With r2SCAN, we obtain for Au2Cs4AsP in Amm2 (-1.6% uniaxial strain along [100]) an atomic volume of 35.9 A^3/atom.
With r2SCAN, we obtain for AlGa2InP2N2 in P2 (-1% uniaxial strain along [010]) an atomic volume of 16.3 A^3/atom.
Calculations on CoRuMoNb in F-43m with PBEsol yield an atomic volume of 14.0 A^3/atom.
With r2SCAN+D3(BJ), we obtain for SnGa5Ba5 in P-6m2 (+2.4% biaxial strain in the (0001) plane) an atomic volume of 31.3 A^3/atom.
With PBEsol, we obtain for Hf3Ta2N5 in C2/m (+3.6% biaxial strain in the (001) plane) an atomic volume of 11.5 A^3/atom.
Calculations on Ge3Si4C3 in Cm (at 4 GPa) with r2SCAN yield an atomic volume of 13.9 A^3/atom.
Calculations on SnBr2 in P-3m1 with LDA yield an atomic volume of 31.4 A^3/atom.
With BLYP, we obtain for W2Nb3 in I4/mmm an atomic volume of 18.0 A^3/atom.
With r2SCAN, we obtain for A15 Ti3Ir in Pm-3n (+2.25% uniaxial strain along [110]) an atomic volume of 15.7 A^3/atom. Experimentally, unstrained Ti3Ir (Pm-3n) has a volume of 15.64 Å³/atom (diffraction).
With MACE-MPA-0 (machine-learned potential), we obtain for InCuCo in I4mm (at 4 GPa) an atomic volume of 13.9 A^3/atom.
With PET-OMAD-S (machine-learned potential), we obtain for Sn2Mg2Rb3Cs in Pm an atomic volume of 42.5 A^3/atom.
With HSE06, we obtain for AuCsSe2 in P4/mbm (at 1 GPa) an atomic volume of 31.9 A^3/atom.